{"formula": "Sn3Se2Te", "sg": "#164", "xc": "DFT-PBEsol", "elastic constant C44 [GPa]": 50.45, "Voigt-Reuss-Hill Poisson ratio ν_VRH": 0.257, "polycrystalline longitudinal sound velocity [km/s]": 3.829, "isotropic aggregate VS [km/s]": 2.191, "Debye temperature from elastic constants [K]": 239.1}
{"formula": "K2PdBr4", "sg": "P4/mmm", "case": "+2% uniaxial strain along [001]", "xc": "WC", "CBM effective mass [m₀]": 0.77}
{"formula": "ilmenite-type magnesium metagermanate", "xc": "PET-OMAD-S (machine-learned potential)", "elastic constant C44 [GPa]": 81.41, "Voigt-Reuss-Hill Poisson ratio ν_VRH": 0.269, "polycrystalline longitudinal sound velocity [km/s]": 7.815, "isotropic aggregate VS [km/s]": 4.394, "Debye temperature from elastic constants [K]": 680.3, "experiment": "longitudinal speed of sound 7.97 km/s (ilmenite structure, polycrystal), transverse speed of sound 4.21 km/s (ilmenite structure, polycrystal)"}
{"formula": "rock-salt barium oxide", "case": "at 6 GPa", "xc": "DFT-PBEsol", "isotropic shear modulus μ (Hill approximation) [GPa]": 41.23, "isotropic Young's modulus in the Voigt–Reuss–Hill (VRH) scheme [GPa]": 109.4, "elastic constant C11 [GPa]": 190.5, "elastic constant C12 [GPa]": 62.04, "elastic constant C44 [GPa]": 30.42, "experiment": "BaO (Fm-3m) at ambient pressure: shear modulus 35.4 GPa, C12 48.1 GPa (single crystal, 293 K, ultrasonic), C44 34 GPa (single crystal, single-crystal ultrasonics); BaO (cubic, Fm-3m) at ambient pressure: C11 122 GPa (single crystal, 298 K)"}